Simulation summary

G0W0@r²SCAN, before the exciton gives hexagonal GaP3O9 [P-6c2] a calculated QP gap Eg (G₀W₀, no e–h interaction) of 8.78 eV. DFT (r2SCAN) predicts that orthorhombic Rb2PdI5 [Cmmm] has a magnetic moment per atom of 0.00 μB per atom. DFT (PBE) gives Mo4CrB14 [R-3m] a mean atomic volume of 8.4 A^3/atom. DFT (r2SCAN) gives hexagonal Re3Fe [P63/mmc] a magnetic moment per atom of 0.43 μB per atom. r²SCAN+U predicts that triclinic MnFeO3 [P-1] has a magnetic moment per atom of 0.20 μB per atom. spin-polarised G0W0@r²SCAN predicts that rhombohedral Mn2CrSbO6 [R3] (start: r²SCAN) has a G0W0 quasiparticle energy of the lowest unoccupied d level measured from EC (r2SCAN start) of 1.21 eV. r²SCAN+rVV10 gives tetragonal CaLaNiO4 [I4mm] a heat of formation of -2.73 eV atom⁻¹. r²SCAN+rVV10 gives ZnSn2Cl6 [P2/c] a D_calc of 3.40 g/cc, an energy relative to competing phases of 34 meV per atom and a cohesive energy of the solid of 3.08 eV atom⁻¹. DFT (r2SCAN) predicts that cubic ScFeRu2 [Fm-3m] has a calculated band gap Eg of 0.00 eV. a Pourbaix diagram (r²SCAN+D4, with tabulated energies of ions and oxides) predicts that rhombohedral BiSbTe3 [R3m] has a peak proportion of atoms other than oxygen and hydrogen passing into solution or the gas phase in the −0.7 to 0.7 V window at pH 1 of 80 %, a volume of O-bearing solid corrosion products normalised to the parent volume where the parent is least stable in the −0.7 to 0.7 V window at pH 1 of 0.5 and a maximum aqueous decomposition free energy ΔG_pbx between −0.7 and 0.7 V at pH 1 of 1.19 eV atom⁻¹. DFT (r2SCAN) predicts that Na2MgSnS4 [I-42m] has a mean atomic volume of 25.9 A^3/atom. r²SCAN+U+rVV10 gives monoclinic WBrCl2 [C2/c] a mean atomic volume of 23.8 A^3/atom. r²SCAN+U gives orthorhombic NaMnCl3 [Pnma] a D_calc of 2.77 g/cc and an energy relative to competing phases of 13 meV per atom. As measured, NaMnCl3 (ilmenite type, R-3) has a density of 2.62 g/cm³ (293 K, immersion in toluene). DFT (r2SCAN) gives orthorhombic GdTe2 [Cmcm] a mean atomic volume of 31.6 A^3/atom. DFT (r2SCAN) predicts that CsPb [C2/c] has a calculated band gap Eg of 0.94 eV. DFT (PBE) gives tetragonal BaIrAl4Si2 [P4/mmm] an energy relative to competing phases of -41 meV per atom. DFT (r2SCAN) predicts that rhombohedral NaCuV2O6 [R3] has a mean atomic volume of 10.4 A^3/atom. r²SCAN+rVV10 predicts that rhombohedral KNa(NO3)2 [R-3] has a mean atomic volume of 13.7 A^3/atom. r²SCAN+U gives orthorhombic NdMnReO6 [Pna21] a D_calc of 7.11 g/cc and an energy relative to competing phases of -28 meV per atom. r²SCANh gives monoclinic FeO [C2/m] a calculated band gap Eg of 0.00 eV. DFT (r2SCAN) gives hexagonal LiCrSe2 [P63/mmc] a magnetic moment per atom of 0.00 μB per atom. r²SCAN+rVV10 predicts that tetragonal Tl2MgSnTe4 [I-42m] has a magnetic moment per atom of 0.00 μB per atom. DFT (r2SCAN) predicts that CuTaS2 [R3m] has a mean atomic volume of 16.3 A^3/atom. hybrid DFT (HSE06) predicts that monoclinic KLuP2S6 [P21] has a calculated band gap Eg of 3.73 eV.